Computed values

Within DFT (r2SCAN), TiSi (titanium monosilicide) (Cmmm, No. 65) is found to have a unit cell dimension a of 3.651 Å, a lattice constant b of 4.144 Å and a unit cell dimension c of 3.809 Å.

Within DFT (PBEsol), S-site As (As_S) (site 1 of 4) in Pb5Sn2S4Se3 (C2, No. 5) (1 out of 8) is found to have a unit cell dimension a of 7.265 Å, a lattice constant b of 29.57 Å, a unit cell dimension c of 4.174 Å, a ⟨dNN⟩ (dopant site, 6-fold coordination) of 2.907 Å and a relative change in volume per atom of 0.004 %.

KNbCl6 (potassium hexachloroniobate(V)) (P2_1, No. 4) was studied in PBE+D3(BJ), where its unit cell dimension a equals 6.730 Å, its lattice constant b equals 10.25 Å and its unit cell dimension c equals 6.730 Å.

Within DFT (PBE), Cu3Sn (Pmmn, No. 59) is found to have a unit cell dimension a of 4.335 Å, a lattice constant b of 5.497 Å, a unit cell dimension c of 4.913 Å, a mass density of 8.775 g/cm3, a mean nearest-neighbour (NN) spacing of 2.642 Å and a minimum atomic pair distance r_min of 2.608 Å. Experimentally, Cu3Sn (Pmmn) has a = 4.32, b = 5.49, c = 4.74 Å (diffraction, on the paper's own axes) and a density of 8.9 g/cm³ (orthorhombic Cu3Ti type).

Ge2BiSb3Te8 (Pm, No. 6) was studied in rev-vdW-DF2, where its unit cell dimension a equals 7.448 Å, its lattice constant b equals 4.301 Å, its unit cell dimension c equals 14.01 Å, its mass density equals 6.539 g/cm3, its mean nearest-neighbour (NN) spacing equals 2.996 Å and its conventional unit cell angle β equals 100.1 deg.

In-site Pb (Pb_In) in ZnCdIn4S8 (I-4m2, No. 119) (1 out of 8) was studied in DFT (PBEsol), where its unit cell dimension a equals 7.617 Å, its unit cell dimension c equals 10.80 Å, its ⟨dNN⟩ (dopant site, 6-fold coordination) equals 2.752 Å and its relative change in volume per atom equals 1.574 %.

Within DFT (PBE), O-site N (N_O) in double perovskite Ba2ZnMoO6 (1 out of 24) is found to have a unit cell dimension a of 8.192 Å, a ⟨dNN⟩ (dopant site, 2-fold coordination) of 1.926 Å and a relative change in volume per atom of 0.430 %.

Within DFT (PBEsol), S-site As (As_S) in Na3AuS2 (R-3c, No. 167) (x_As = 12.5%) is found to have a unit cell dimension a of 7.653 Å, a unit cell dimension c of 16.63 Å, a mean distance between the dopant and the closest atom of 2.365 Å and a relative change in volume per atom of 1.900 %.